{"compound": "CuPd2F6", "space_group": "P21/c", "method": "r²SCAN", "E_f [eV atom⁻¹]": -1.54}
{"compound": "Ba3Zn3N4", "space_group": "C2", "method": "r²SCAN", "theoretical density [g cm⁻³]": 4.96, "decomposition energy ΔE_d (compound minus competing phases) [meV atom⁻¹]": 97, "crystal binding energy relative to isolated atoms [eV atom⁻¹]": 3.42}
{"compound": "MnWSiS6", "space_group": "P21/m, #11", "method": "r2SCAN+rVV10", "E_f [eV atom⁻¹]": -0.79}
{"compound": "boron nitride (BN)", "space_group": "P63/mmc, #194", "method": "r²SCAN", "bulk elastic modulus [GPa]": 130, "observed": "bulk modulus = 36.5 GPa (hexagonal)"}
{"compound": "MnCo3Ni4Ge4", "space_group": "P-3m1, #164", "method": "r²SCAN", "net magnetic moment μ [μB per atom]": 0.00}
{"compound": "YCo10Al2", "space_group": "Immm", "method": "r²SCAN", "bulk elastic modulus [GPa]": 159}
{"compound": "MgSb2S4", "space_group": "Pnma, #62", "system": "(0 0 1) surface plane", "method": "r2SCAN+rVV10", "surface energy γ [J m-2]": 0.39}
{"compound": "Y2Co12P7", "space_group": "P-6, #174", "method": "r²SCAN", "net magnetic moment μ [μB per atom]": 0.44, "observed": "saturation moment per atom = 0.1762 μB (powder, 1.4 K, pulsed-field magnetisation up to 56 T)"}